DFT results

KScSeTe in R3m
functional: PET-MAD-S 1.6 (machine-learned potential)
remark: without LO-TO splitting
maximum zone-center phonon frequency (no LO-TO splitting): 271 cm^-1

NbB4 in Immm
functional: PBEsol
formation energy per atom: -0.12 eV per atom

stannite Ag2ZnSiSe4
functional: PBEsol
volume per atom: 23.5 Å^3/atom

KNp2Te6 in Immm, +3% (001) biaxial strain
functional: r2SCAN
calculated electronic band gap: 0.00 eV

Si2HCl5 in P21/c, +3.6% [001] uniaxial strain
functional: rVV10
hole eff. mass (directional harmonic avg.): 2.591 m₀
E(ε) − E(0): 0.992 meV atom⁻¹
tension-positive uniaxial stress: 0.332 GPa

CaSc2CSn in P4/mmm
functional: vdW-DF
remark: doubtful: it includes the strain energy of another functional's geometry
formation energy per atom: -0.68 eV per atom

Fe3CoPt4 in P4/mmm
functional: PBEsol+DMFT
maximum long-time d-shell magnetic moment in the paramagnetic phase: 2.548 μ_B
highest instantaneous on-site magnetic moment of the d electrons: 2.799 μ_B

W3Pb in Pm-3n, +1.5% (111) biaxial strain
functional: LDA
volume per atom: 16.8 Å^3/atom

C5Ge4Si7 in Pm
functional: PBEsol
calculated electronic band gap: 0.00 eV

CuBi3O6 in P2/m
functional: PBEsol
hole eff. mass (directional harmonic avg.): 1.714 m₀

Cs2SiF6 in Fm-3m
functional: LDA
calculated lowest direct bandgap: 6.695 eV

V2Mo2SeTe7 in P3m1
functional: LDA+SOC
DOS within ~0.4 eV of EF: 0.473 states/eV per atom
largest on-site spin moment: 0.723 μ_B
maximum absolute local orbital moment: 0.017 μ_B

PdZnO2 in R-3m
functional: PET-OMat-S (machine-learned potential)
lowest ω_opt(Γ) (< 0 if imaginary): 145.7 cm^-1

Al6Se5S in P3m1, +3% biaxial strain in the (0001) plane
functional: HSE06+D3
calculated electronic band gap: 1.86 eV

Ru3Co2 in I4/mmm, -1.2% [001] uniaxial strain
functional: LDA
E(ε) − E(0): 1.620 meV atom⁻¹
tension-positive uniaxial stress: -3.579 GPa

GaAl3P3Sb in R3m
functional: HSE06
CBM effective mass: 0.24 m₀

TlRbLi2TeSe in Pm, -1.5% (001) biaxial strain
functional: HSE06
calculated electronic band gap: 1.90 eV

Pd2B in Pnnm, -2.4% [010] uniaxial strain
functional: r2SCAN
volume per atom: 12.7 Å^3/atom
experiment: unstrained Pd2B (Pnnm): volume 12.47 Å³/atom (diffraction)

Zr3In2 in R-3m, under 2 GPa pressure
functional: CHGNet 0.3.0 (machine-learned potential)
volume per atom: 21.9 Å^3/atom

Pb4TiRuO8 in Cmmm
functional: MACE-MPA-0 (machine-learned potential)
formation energy per atom: -1.59 eV per atom

Co2PtPd in Pmmm
functional: SOGGA
orbital magnetic moment μL of the most magnetic species: 0.076 μ_B

In2Al6Sb5As3 in P3m1, -0.5% biaxial strain in the (0001) plane
functional: PET-OMAD-S (machine-learned potential)
E(ε) − E(0): 0.485 meV atom⁻¹
half-trace of the in-plane stress tensor (compression negative): -0.557 GPa

ordered Cd0.2Hg0.8Se0.2Te0.8 in Imm2, -3% (001) biaxial strain
functional: HSE06
volume per atom: 33.3 Å^3/atom

ordered Cs0.5Rb0.5KPtTe2 in C2, +1% (010) biaxial strain
functional: HSE06
calculated lowest direct bandgap: 2.006 eV
E(ε) − E(0): 1.470 meV atom⁻¹
half-trace of the in-plane stress tensor (compression negative): 0.657 GPa